First-principles data

According to PBE, Sn substituting for Al (next to 4 Pt) in Pt3CuAl8 (space group Cmmm) (1 in 16) (remark: doubtful: it includes the strain energy of another functional's geometry) has a substitution energy of 1.3 eV.
At the PBE+D3(BJ) level, hafnium(IV) chloride (HfCl4) (space group P2/c, No. 13) shows a mean electronic relative permittivity of 3.241 and a long-wavelength refractive index (mean over directions) of 1.800.
Experimentally, PbSnO3 (Fd-3m) has a band gap of 2.8 eV (powder, UV-vis diffuse reflectance). According to HSE06@PBE, lead metastannate (PbSnO3) (space group R3c, No. 161) has a computed band gap of 2.7 eV.
According to LAK, Be4Se3S (space group P-43m) has a highest zone-centre vibration of the computed cell of 633.9 cm⁻¹ and an energy of mixing from BeSe and BeS in the F-43m structure of 13.28 meV/atom.
At the PBEsol level, an YScN2(110) slab (space group P4/mmm, No. 123) (11.7 Å film) shows a mean distance to the nearest neighbour of 2.259 Å, a distance between the film's outermost nuclei of 9.454 Å and a shortest distance between two atoms of 2.140 Å.
At the r2SCAN+D3(BJ)-ATM level, a neutral W vacancy (next to 1 Mo, 1 Ta and 6 W) in TaW5Mo2 (space group Pm) (32-atom cell, from the pure elements) (remark: doubtful: it includes the strain energy of another functional's geometry) shows a formation energy of 4.3 eV.
According to r2SCAN+rVV10, a nanosheet of orthorhombic germanium(II) sulfide (2 layers) (remark: doubtful) has a hole mass (harmonic mean over directions) of 0.384 m_e.
According to AM05, B1 rubidium fluoride has a highest zone-centre vibration of the computed cell of 172.6 cm⁻¹.
According to AM05, a neutral Be vacancy (V(Be)) in LiBeAs (space group P4/nmm, No. 129) (48-atom cell, from the pure elements) (remark: doubtful: it includes the strain energy of another functional's geometry) has a formation energy of 1.4 eV.
At the optB88-vdW level, an InGa2P3(010) slab (space group Imm2, No. 44) (11.8 Å film) shows an ionization potential of 5.3 eV.
At the PBEsol level, Ti2CrN3 (space group Immm) shows a lattice constant a of 2.954 Å, a lattice constant b of 4.172 Å and a lattice constant c of 8.756 Å.
At the PBEsol level, a nanosheet of iron dichloride (FeCl2) (space group R-3m, No. 166) (3 layers) shows a magnetic moment of 1.3 μB/atom.